First-principles data

| formula | symmetry | system | functional | remark | result | observed |
|---|---|---|---|---|---|---|
| ordered Hf0.25Zr0.5Ti0.25O2 | P2, monoclinic | N incorporated on the O sublattice (site 2 of 4), site fraction 1/32 | DFT-r2SCAN | - | computed widest band gap in the vicinity of the Fermi level 1.572 eV; computed gap between the highest occupied and lowest unoccupied levels 1.458 eV | - |
| GeSi2 | Pm, monoclinic | neutral missing Si atom (site 6 of 8), 24 atoms/cell | PBE0 | - | computed widest band gap in the vicinity of the Fermi level 1.621 eV; computed gap between the highest occupied and lowest unoccupied levels 1.621 eV | - |
| MgPbO2 | P4mm | neutral O vacancy, 32-atom cell | DFT (LDA) | - | computed widest band gap in the vicinity of the Fermi level 0.975 eV; computed gap between the highest occupied and lowest unoccupied levels 0.000 eV | - |
| ordered Ga0.8Al0.2As | Imm2, orthorhombic | - | DFT-PBE | - | computed widest band gap in the vicinity of the Fermi level 0.719 eV; computed gap between the highest occupied and lowest unoccupied levels 0.719 eV | Ga0.8Al0.2As (alloy, F-43m): band gap = 1.76 eV (film, low temperature, -400 mV bias, photocurrent onset) |
| Li2MgMn3O8 | R-3m | Fe substituting for Mn, 1 in 6 | DFT-HSE06 | - | computed widest band gap in the vicinity of the Fermi level 3.083 eV; computed gap between the highest occupied and lowest unoccupied levels 3.083 eV; net magnetic moment of the simulation cell (spin only) 17 μB; highest spin magnetic moment among all atomic sites 2.689 μB | - |
| ordered Ge0.5Si0.5C | P-4m2, tetragonal | Ga incorporated on the Ge sublattice, site fraction 1/8 | DFT (LDA) | - | computed widest band gap in the vicinity of the Fermi level 1.405 eV; computed gap between the highest occupied and lowest unoccupied levels 0.000 eV | - |
| BaSb2O6 | P-31m | - | DFT-HSE06 | - | computed widest band gap in the vicinity of the Fermi level 4.476 eV; computed gap between the highest occupied and lowest unoccupied levels 4.476 eV | - |
| LuInScAlO6 | R3 | - | DFT-PBEsol | - | computed widest band gap in the vicinity of the Fermi level 3.505 eV; computed gap between the highest occupied and lowest unoccupied levels 3.505 eV | - |
| ordered BaHf0.5Zr0.5O3 | Fm-3m, cubic | - | DFT-PBE | - | computed widest band gap in the vicinity of the Fermi level 3.357 eV; computed gap between the highest occupied and lowest unoccupied levels 3.357 eV | - |
| AlGa2P2As | P3m1, trigonal | Ge incorporated on the Al sublattice, site fraction 1/4 | PBEsol+D3(BJ) | - | computed widest band gap in the vicinity of the Fermi level 0.757 eV; computed gap between the highest occupied and lowest unoccupied levels 0.000 eV | - |
| ordered YSc2.5In0.5N4 | Cmmm, orthorhombic | - | DFT-PBEsol | - | computed widest band gap in the vicinity of the Fermi level 0.389 eV; computed gap between the highest occupied and lowest unoccupied levels 0.389 eV | - |
| CdZn2O3 | P63mc | - | B3LYP | - | computed widest band gap in the vicinity of the Fermi level 2.029 eV; computed gap between the highest occupied and lowest unoccupied levels 2.029 eV | - |
| GeBi2Sb2Te7 | P3m1, trigonal | - | DFT-HSE06 | doubtful: the step to a band edge, which was taken from another method's bands, may not hold here | computed widest band gap in the vicinity of the Fermi level 0.504 eV; computed gap between the highest occupied and lowest unoccupied levels 0.504 eV | - |
| NaH2AlCO5 | Imma, orthorhombic | neutral missing C atom, 40 atoms/cell | HSE06@PBE | - | computed widest band gap in the vicinity of the Fermi level 5.793 eV; computed gap between the highest occupied and lowest unoccupied levels 5.793 eV | - |
| ordered SnS1.25Se0.75 | R3m, rhombohedral | - | mBJ | - | computed widest band gap in the vicinity of the Fermi level 1.422 eV; computed gap between the highest occupied and lowest unoccupied levels 1.422 eV | SnS1.25Se0.75 (alloy, P-3m1): optical gap = 1.71 eV (300 K, piezoreflectance) |
| ordered ScGa0.5Al0.5O3 | R3, rhombohedral | neutral missing Sc atom (site 1 of 2), 40 atoms/cell | DFT-PBEsol | - | computed widest band gap in the vicinity of the Fermi level 4.302 eV; computed gap between the highest occupied and lowest unoccupied levels 0.000 eV | - |